Computed values

Within r2SCAN+rVV10 with HSE06 band edges, nitrogen at the selenium position (NSe) in CuGaTeSe (space group Cc) (in the growth that favours it most) is found to have a formation energy with Fermi level at valence band top (charge 0) of 2.34 eV and a formation energy with Fermi level at valence band top (charge -1) of 2.38 eV.

The (210) surface plane of rock-salt strontium selenide (half a layer of SrSe termination above SrSe, from the bulk band edges) was studied in HSE06, where its electron affinity equals 2.05 eV. Experiment gives SrSe (Fm-3m) an electron affinity of 1.77 eV (temperature dependence of conductivity and thermionic emission).

The (110) surface plane of Sr₃Ga₂As₄ (space group C2/c) (half a layer of Sr termination above As) was studied in r2SCAN+rVV10, where its outer atoms move out from slab middle (Sr) equals -0.21 Å.

The silicon vacancy (VSi) in BeAl₂SiN₄ (space group I4̄2m) (in the growth that favours it most) was studied in r2SCAN with HSE06 band edges, where its formation energy with Fermi level in mid gap equals 8.24 eV.